Computed values

Formula & Space group & System & Method & Remark & Calculated band gap [eV] & experiment \\
\hline
Bi1 Ga1 & F-43m & same cell size and shape as GaSb & HSE06+D3(BJ) & - & 0.00 & - \\
Ag3 Hf1 & P6_3/mmc & same cell size and shape as HfPd3 & vdW-DF-cx & - & 0.00 & - \\
Na2HgI4 & I-4 & +1% biaxial strain in the (001) plane & PBEsol & - & 2.21 & - \\
Na2InScF6 & Fm-3m & - & PBE & - & 2.41 & - \\
Br3 Cl1 Na4 & Pm-3m & +2% (001) biaxial strain, out-of-plane dimension fixed & HSE06@PBE & - & 5.42 & - \\
Sr3Zr2SnO9 & P4/mmm & - & AM05 & - & 2.80 & - \\
Al2 As3 Ga1 & P3m1 & +2.4% (0001) biaxial strain, out-of-plane dimension fixed & PBEsol & - & 0.62 & - \\
Ca1 Ge2 Pd2 & I4/mmm & (001) in-plane biaxial strain of +3% & r²SCAN & - & 0.00 & unstrained Ca1 Ge2 Pd2 (I4/mmm): band gap = 0 eV (a metal, no gap) \\
Cd1 O6 Sc2 Zn2 & R3m & - & HSE06 & - & 2.69 & - \\
Cu1 La1 S2 & P2_1/c & - & PBE+U & - & 1.53 & - \\
GeSbSe & Pnna & +1.5% biaxial strain in the (001) plane & PBE+D3(BJ) & - & 0.68 & - \\
SnSiO4 & Cmmm & +0.75% biaxial strain in the (010) plane & PBE0@PBE & - & 4.56 & - \\
Cd1 S3 Te1 Zn3 & P3m1 & - & LDA (VWN) & doubtful: the gap is so narrow that the bands may be crossed or inverted & 0.07 & - \\
Na1 Nb1 O3 & R3m & (0001) in-plane biaxial strain of +2.4% & RPBE & - & 2.38 & unstrained Na1 Nb1 O3 (Pbcm): band gap = 3.4 eV (photoconductivity) \\
Ba1 O3 Zr1 & I4/mcm & uniaxially strained by -1% along [001] & HSE06@PBE & - & 5.08 & unstrained Ba1 O3 Zr1 (Pm-3m): band gap = 4.97 eV (powder, 295 K, diffuse reflectance) \\
Co1 Fe2 Ni1 & Pmmm & - & PBEsol & - & 0.00 & - \\
Cs2 F1 I1 & R-3m & external pressure of 1.5 GPa & PBE & - & 3.70 & - \\
wurtzite ZnSe & P6_3mc & (0001) in-plane biaxial strain of +2% & optB88-vdW & - & 1.05 & unstrained ZnSe (wurtzite, P63mc): band gap = 2.83 eV \\
Al2 As1 In2 P1 Sb2 & Pmm2 & -4.5% axial strain along [100] at fixed cross-section & PBE0 & doubtful: the run may have ended in a false, metastable or unconverged electronic or spin state & 0.33 & - \\
H2 O6 Te1 Zr1 & R-3 & external pressure of 16 GPa & GW (G₀W₀@PBE) & - & 5.04 & - \\
LuSi2NbO8 & I-4m2 & +3% biaxial strain in the (001) plane & PBEsol & - & 2.65 & - \\
Al1 O3 Y1 & R32 & - & HSE06@PBE & - & 5.91 & - \\
t-Se & - & - & optB88-vdW & doubtful: it relaxed to a cell whose proportions differ from the given one's by over 8% & 0.65 & band gap = 1.74 eV \\
Si1 Sn1 & P3m1 & - & PBEsol & - & 0.29 & - \\